First-principles data

Crystal  Space group  Case  lab value  Functional  Remark  Result
FeIr$_5$  P4/mmm, No. 123  Al$_\text{Fe}$ center, 1 of 8 replaced  -  DFT (PBEsol)  -  lattice parameter a 2.699 Å; length of lattice vector c 11.21 Å; average of the 12 shortest interatomic distances from the doping site 2.656 Å; per-atom volume change ΔV/V$_0$ 0.393 %
Sc$_2$AgGa  P4/mmm, No. 123  -  -  PET-OMAD-S (machine-learned potential)  without LO-TO splitting  highest optical phonon frequency at Γ 212 cm^-1
SrGeN2  P21/c  neutral Ge interstitial, 32-atom cell, from the pure elements  -  DFT (PBEsol)  -  formation energy 3.85 eV
Sr2NiCu  P63/mmc  (10-10) surface, 3.6 Å film  -  r2SCAN meta-GGA  -  N(E) within ~0.2 eV of E$_F$ 0.643 states/eV per atom
Sr3SiO  Pnma  (001) surface, 3.5 Å film  bulk Sr3SiO (Pnma): band gap 0.84 eV (powder, diffuse reflectance)  r2SCAN+D4  -  calculated band gap 0.26 eV
TiNiGa  P$\bar{6}$2m, No. 189  (10$\bar{1}$0) face, 17.4 Å slab  -  SevenNet-0 (machine-learned potential)  -  surface energy γ 1.73 J/m²
D022 NbAl3  I4/mmm  V substituting for Al (site 2 of 2), 1 in 27  -  r2SCAN meta-GGA  -  energy of substitution 1.51 eV
ordered Cd$_{0.6}$Hg$_{0.4}$S$_{0.2}$Te$_{0.8}$  R3m, No. 160  (11$\bar{2}$0) face, 6.8 Å slab  -  DFT (PBEsol)  -  calculated band gap 1.21 eV